Simulation summary

Hg1 O3 Pb1 (11-20) (R-3), 11.6 Å film
functional: HSE
remark: doubtful: it includes the strain energy of another functional's geometry
surface energy γ: 0.66 J/m2

Pd1 Sc2 Zr1 (110) (P4/mmm), 11.6 Å film
functional: HSE
calculated energy gap: 0.00 eV

Ge1 Ni1 Pd1 (P4/nmm), magnesium-for-palladium substitution (MgPd), 1 in 8
functional: GGA-PBEsol
energy of substitution: 1.19 eV

Lu2Hf4C3N3 (P2/m)
functional: GGA-PBEsol
formation enthalpy: -1.48 eV atom⁻¹

B1 Ga1 Ru2 (P2_1/m), silicon-for-gallium substitution (SiGa), 1 in 8
functional: HSE
energy of substitution: -0.39 eV

Pd1 Pt2 (110) (I4/mmm), 7.8 Å film
functional: GGA-PBEsol
surface energy γ: 2.13 J/m2

In1 Si1 Te3 (P-31m), tungsten-for-tellurium substitution (WTe), 1 in 18
functional: vdW-DF
remark: doubtful: the moment doesn't fit the electron count, so bands are partly filled on this k-mesh
total magnetic moment per cell: 0.789 Bohr magnetons
largest local magnetic moment (spin contribution): 0.723 Bohr magnetons

Ir2 Sn3 (110) (C2/c), 10.3 Å film
functional: PET-MAD-S 1.6 (machine-learned potential)
surface energy γ: 1.35 J/m2

Nb3Ge2 (P4/mbm), (100) surface, 10.2 Å film
functional: r²SCAN
average DOS within approximately ±0.2 eV of the Fermi level: 0.591 states/eV per atom

Ca2 Cl5 Rb1 (100) (Immm), 4.2 Å film
functional: HSE
E_vac − E_VBM: 7.55 eV

Cl3 F1 Rb2 V1 (Immm)
functional: HSE
remark: not the ground state
net magnetic moment μ: 0.43 μB per atom

Ag1 Au1 Br3 Cl3 Cs2 (Fmm2)
functional: r²SCAN
harmonic average of the effective mass of holes over crystal directions: 0.322 m0
Cs2AgAuCl6–Cs2AgAuBr6 mixing energy (I4/mmm endmembers as reference): 3.819 meV per atom

Hf2 Nb1 Te6, neutral vacant tellurium site (VTe) (next to 3 Hf) in a sheet, 27-atom cell, from the pure elements
functional: HSE
remark: doubtful: it includes the strain energy of another functional's geometry
ΔEf: 1.96 eV

Hf4Cr2CN5 (P-3m1), neutral C vacancy, 48-atom cell, from the pure elements
functional: PET-OMat-S (machine-learned potential)
ΔEf: 2.11 eV

Ba4 In2 Zn1 (I4/mmm)
functional: HSE
average DOS within approximately ±0.4 eV of the Fermi level: 0.797 states/eV per atom

Mn2 Se4 Ti1 (Cm)
functional: DFT-LDA
remark: doubtful: it includes the strain energy of another functional's geometry
formation enthalpy: -0.63 eV atom⁻¹

Ta5Cu4Ge4 (I4/m)
functional: HSE12s
average DOS within approximately ±0.4 eV of the Fermi level: 0.224 states/eV per atom

In2TiO5 (indium titanate) (Cmcm), neutral vacant oxygen site (VO) (4-fold site), 32-atom cell, from the pure elements
functional: SevenNet-0 (machine-learned potential)
ΔEf: 3.40 eV

stannite Cu2CdGeSe4 (I-42m), Mn substituting for Cd, 1 in 4
functional: r²SCAN
lattice parameter a: 5.752 angstrom
c: 11.07 angstrom
mean dopant-site bond length (CN = 4): 2.566 angstrom
change in cell volume per atom: -0.843 %

CeCu2In (Fm-3m)
functional: MACE-MPA-0 (machine-learned potential)
cell volume per atom: 19.5 A^3/atom
lab value: volume = 19.57 Å³/atom (diffraction)

Al4 As1 P1 Sb2 (010) (Cm), 8.3 Å film
functional: r²SCAN
surface energy γ: 0.71 J/m2

As3 Fe2 Ti4 (010) (Amm2), 16.6 Å film
functional: r²SCAN
remark: doubtful
average DOS within approximately ±0.2 eV of the Fermi level: 0.532 states/eV per atom
DOS spin polarization near EF: -30.77 %
largest local magnetic moment (spin contribution): 3.022 Bohr magnetons

Mg1 O3 V1 (Cmcm), zinc-for-vanadium substitution (Zn_V), 25% Zn
functional: LAK
total magnetic moment per cell: 1 Bohr magnetons
largest local magnetic moment (spin contribution): 0.973 Bohr magnetons

Nb3 S6 Sn1 (P6_322), antimony-for-niobium substitution (SbNb) (site 2 of 2), 1 in 12
functional: HSE
energy of substitution: 5.51 eV